When WMoS$_{4}$ in P-3m1, No. 164 is calculated with HSEsol, the theoretical widest gap near the Fermi level is 1.317 eV and the theoretical gap between filled and empty levels is 1.317 eV. Measurements on WMoS4 (alloy, P63/mmc) find a band gap of 1.4 eV (photoluminescence at ambient conditions).
When the (11-20) In$_{2}$GaP$_{3}$ surface in P3m1, No. 156 (8.1 Å thin film) is calculated with DFT-PBEsol, the ionization potential is 5.29 eV.
When Ti$_{4}$Ge$_{2}$Ni$_{3}$Si$_{3}$ in C2, No. 5 is calculated with MACE-MPA-0 (machine-learned potential), the volume is 14.2 Å³ per atom.
We ran DFT (r2SCAN) on the (11-20) MgHgZnTe$_{3}$ surface in P3m1, No. 156 (9.0 Å thin film) and found that its electron affinity is 3.76 eV.
We ran DFT-PBE on the (0001) alpha-quartz BeF$_{2}$ surface (7.0 Å thin film) and found that its ionization potential is 9.65 eV.
We ran DFT (LDA) on Sn$_{3}$Se$_{2}$S$_{4}$ in P-1, No. 2 (remark: doubtful) and found that its mean electron mass is 0.30 electron masses.
We ran EAM (force field) on PtCu in P-6m2 and found that its volume is 12.7 Å³ per atom.
We ran DFT-PBE on the (101) La$_{2}$Ni$_{2}$In surface in P4/mbm, No. 127 (6.9 Å thin film) and found that its theoretical band gap is 0.00 eV. Experimentally, bulk La2Ni2In (P4/mbm) has a band gap of 0 eV (a metal, no gap).
When Ta2N in P-31m is calculated with DFT-PBE, the energy of formation is -0.91 eV per atom. Experimentally, Ta2N (P-31m) has a formation enthalpy of -270.7 kJ/mol (298.15 K, combustion bomb calorimetry).
We ran DFT-PBEsol on the (11-20) surface of TaNbC2 in P-6m2 (7.6 Å film) and found that its work function is 3.88 eV.
When the (0001) corundum-type In$_{2}$O$_{3}$ surface (12.1 Å thin film) is calculated with HSE06@PBE, the theoretical band gap is 2.68 eV. In the lab, bulk In2O3 (corundum type, R-3c) shows a band gap of 3.0 eV (approximate).
We ran WC on the (110) LaSb$_{2}$ surface in Cmce, No. 64 (4.4 Å thin film) and found that its density of states within about 0.2 eV of the Fermi level is 0.269 states/eV per atom.
When the (11-20) In$_{3}$Al$_{2}$P$_{4}$As surface in R3m, No. 160 (8.1 Å thin film) is calculated with PBEsol+D3(BJ), the electron affinity is 3.97 eV.
We ran DFT-PBE on the (100) TiW surface in P2$_{1}$/m, No. 11 (5.5 Å thin film) and found that its mean distance to the nearest neighbour is 2.620 Å, its distance between the film's outermost nuclei is 4.507 Å and its shortest distance between two atoms is 2.511 Å.
We ran PW91 on a $\mathrm{As_{i}}$ (q = 0) center in InAlAsBi in Pm, No. 6 (32-atom simulation cell, with respect to the elemental phases) (remark: doubtful: it includes the strain energy of another functional's geometry) and found that its defect formation energy is 1.46 eV.
When the (11-20) surface of Si2CGe in P3m1 (5.2 Å film) is calculated with RPBE (remark: doubtful: it includes the strain energy of another functional's geometry), the surface energy is 0.48 J/m².
We ran HSE06@PBE on the (11-20) GaAlO$_{3}$ surface in R3c, No. 161 (9.9 Å thin film) and found that its electron affinity is 4.63 eV.
We ran HSE06@PBE on the (100) HfO$_{2}$ surface in P4$_{2}$/nmc, No. 137 (10.8 Å thin film) and found that its ionization potential is 7.11 eV.
We ran GFN1-xTB (tight binding) on In$_{4}$SbP$_{3}$ in P-43m, No. 215 and found that its volume is 28.2 Å³ per atom.
When CaBeZnGe$_{2}$ in P4/nmm, No. 129 is calculated with DFT-PBE (remark: doubtful: it includes the strain energy of another functional's geometry), the energy of formation is -0.28 eV per atom.
When Mg$_{5}$Zn$_{2}$O$_{7}$ in C2/m, No. 12 is calculated with rigid-ion Morse (force field), the volume is 9.4 Å³ per atom.
When the (010) surface of MgIn2 in C2/m (8.7 Å film) is calculated with DFT-PBEsol, the work function is 3.99 eV.
When a two-dimensional crystal of Bi$_{3}$SbS$_{6}$ is calculated with DFT-PBEsol (remark: doubtful), the electron affinity is 5.34 eV.
When Ga substituting for Ge (site 5 of 5) in Ge5Si7 in P1 (1 in 10) is calculated with DFT-PBE, the lattice constant a is 3.949 Å, the lattice constant b is 6.834 Å, the lattice constant c is 10.51 Å, the mean distance from the doped site to its 4 nearest neighbours is 2.431 Å and the change in volume per atom is 0.313 %.
We ran PBE+D3(BJ) on a $\mathrm{V_{Sn}}$ (q = 0) center in TaSnSe$_{4}$ in P-3m1, No. 164 (24-atom simulation cell, with respect to the elemental phases) and found that its defect formation energy is 3.59 eV.
We ran DFT-PBEsol on Ca$_{2}$Au$_{2}$Pb in P4/mbm, No. 127 (remark: doubtful) and found that its density of states within about 0.2 eV of the Fermi level is 0.397 states/eV per atom.
When the (010) Si$_{2}$GeN$_{4}$ surface in P2$_{1}$/m, No. 11 (7.5 Å thin film) is calculated with hybrid DFT (HSE06), the theoretical band gap is 2.06 eV.
When the (110) chalcopyrite CuGaSe$_{2}$ surface in I-42d, No. 122 (6.0 Å thin film) is calculated with PBE+U, the ionization potential is 5.79 eV.
We ran DFT-PBEsol on PtGe$_{2}$ in Pnnm, No. 58 (remark: doubtful: it includes the strain energy of another functional's geometry) and found that its energy of formation is -0.38 eV per atom.
We ran DFT-PBE on the (001) rock-salt LaSb surface in Fm-3m, No. 225 (6.5 Å thin film) and found that its work function is 3.80 eV.
We ran DFT-PBEsol on a $\mathrm{Si_{Al}}$ center in fluorite-type PtAl$_{2}$ in Fm-3m, No. 225 (on 1 of 16 sublattice sites) and found that its lattice constant a is 5.883 Å, its mean distance from the doped site to its 4 nearest neighbours is 2.493 Å and its change in volume per atom is -0.664 %.
When a $\mathrm{B_{i}}$ (q = 0) center in WMoSi$_{4}$ in Pmmn, No. 59 (24-atom supercell) is calculated with DFT-PBE, the density of states within about 0.4 eV of the Fermi level is 0.237 states/eV per atom.